{"compound": "CdGa₆As₄Se₄", "space_group": "F-43m", "method": "r2SCAN+rVV10", "crystal density [g cm⁻³]": 5.22, "formation energy ΔE_cp relative to the most competing phases [meV/atom]": 91, "cohesive energy per atom [eV/atom]": 3.32}
{"compound": "Mg3HgTe4", "space_group": "I-42m", "method": "r2SCAN+rVV10", "crystal density [g cm⁻³]": 4.83, "formation energy ΔE_cp relative to the most competing phases [meV/atom]": 10, "cohesive energy per atom [eV/atom]": 2.83}
{"compound": "KGaAl₂SnP₄", "space_group": "P6₃mc", "system": "temperature: 300", "method": "Boltzmann equation in r2SCAN+rVV10", "mean κ_lat at T = 300 K obtained by solving the phonon Boltzmann equation with r2SCAN force constants [W m-1 K-1]": 9.63, "lattice thermal conductivity anisotropy κ_max/κ_min at 300 K (dispersion-corrected r2SCAN)": 5.8, "relative coherence contribution to the lattice thermal conductivity at 300 K (BTE, r2SCAN) [%]": 1.16}
{"compound": "bismuth manganese oxide (Bi₂Mn₂O₇)", "space_group": "Fd-3m", "system": "(1 1 0)-oriented surface", "method": "r2SCAN+U", "remark": "may be polar", "surface energy σ [J/m²]": 0.7}
{"compound": "gold gallium aluminum nitride (Au₁₀Ga₂Al₃₃N₃₅)", "space_group": "P3m1", "method": "DFT-r2SCAN", "computed band gap [eV]": 0.0}
{"compound": "sodium disilicate", "space_group": "P2₁/c", "method": "DFT-HSE06", "computed band gap [eV]": 6.4}
{"compound": "Ba3ScBiSb2", "space_group": "C2/m", "method": "DFT-r2SCAN", "volume [A^3/atom]": 43}
{"compound": "(NO)(CO₂)(BF₄)", "space_group": "P2₁/m", "method": "r2SCAN+rVV10", "volume [A^3/atom]": 13}
{"compound": "intermetallic CsAu₂Zn", "space_group": "R-3m", "system": "spin-orbit: if heavy", "method": "the Boltzmann equation for a metal (on r2SCAN's electron-phonon coupling, with PBEsol's spin-orbit correction)", "ρ_ph(300 K) from r2SCAN with any SOC correction [μΩ-cm]": 25.92, "ρ_ph(300 K) along the most conductive axis [μΩ-cm]": 17.88, "ratio of the largest to the smallest principal resistivity": 14.44, "r2SCAN electron mean free path at 300 K, including any spin-orbit correction [nm]": 8.6, "electron Drude lifetime τ_D at T = 300 K from r2SCAN, with spin–orbit correction if any [fs]": 9.1, "line resistivity at 8 nm linewidth and 300 K (square cross-section, r2SCAN with any spin-orbit coupling correction) [μΩ-cm]": 29.5}
{"compound": "aluminum telluride (Al₃Te₅)", "space_group": "P2₁", "system": "gap: own, wavelength: 248, period: 100, width: 30, height: 150", "method": "r2SCAN, with independent particles", "248 nm refractive index (RI) of the film": 2.49, "k_film(248 nm)": 2.17}
{"compound": "magnesium lead nitride (Mg₂PbN)", "space_group": "R-3m", "method": "DFT-r2SCAN", "crystal density [g cm⁻³]": 6.39, "formation energy ΔE_cp relative to the most competing phases [meV/atom]": 50, "cohesive energy per atom [eV/atom]": 3.32, "density of states at the Fermi energy [per eV per atom]": 0.27}
{"compound": "calcium technetium germanide (CaTc₂Ge₂)", "space_group": "C2/m", "method": "DFT-PBEsol", "computed band gap [eV]": 0.0}
{"compound": "GaAl₂BO₆", "space_group": "Pna2₁", "method": "DFT-r2SCAN", "crystal density [g cm⁻³]": 4.47, "formation energy ΔE_cp relative to the most competing phases [meV/atom]": 30, "cohesive energy per atom [eV/atom]": 6.13}
{"compound": "Ga₄GeSiAs₄", "space_group": "Imm2", "method": "r2SCAN+rVV10", "net spin moment [μB/atom]": 0.0}
{"compound": "gadolinium cuprate", "space_group": "I4/mmm", "experiment": "electronic permittivity 5.9 (single crystal, in the basal plane, 300 K, infrared reflectance)", "method": "HSE06, on the structure from r2SCAN+U", "high-frequency relative permittivity": 4.69}
{"compound": "Ca₄Al₂Ge₂O₁₀(O₂)", "space_group": "P1", "system": "(0 1 1)-oriented surface", "method": "r2SCAN+rVV10", "surface energy σ [J/m²]": 1.1}
{"compound": "α-germanium monotelluride", "space_group": "R3m", "experiment": "electronic permittivity 35 (2e+20 carriers per cm³)", "method": "DFT-r2SCAN", "high-frequency relative permittivity": 36.87}
{"compound": "ZnSi₂CN₂", "space_group": "I-4m2", "method": "DFT-r2SCAN", "K_0 [GPa]": 222}
{"compound": "Mg2InSbTe2", "space_group": "P63mc", "method": "DFT-HSE06", "computed band gap [eV]": 1.4}
{"compound": "intermetallic Hf₂Fe₃Co", "space_group": "P6₃/mmc", "method": "DFT-r2SCAN", "volume [A^3/atom]": 14}
{"compound": "silver gold gallium telluride (AgAuGa₂Te₄)", "space_group": "I-4", "system": "temperature: 300", "method": "r2SCAN+rVV10", "lattice thermal conductivity along [001] at 300 K obtained by solving the BTE with r2SCAN force constants [W m-1 K-1]": 0.50}
{"compound": "Sc2AlO4", "space_group": "Fd-3m", "method": "DFT-r2SCAN", "formation energy [eV/atom]": -3.4}
{"compound": "HgTe6", "space_group": "C2", "method": "DFT-HSE06", "computed band gap [eV]": 1.1}
{"compound": "intermetallic Co₇Ni₈Ga(1 1 0) slab", "space_group": "P4/mmm", "method": "DFT-r2SCAN", "surface energy σ [J/m²]": 2.4}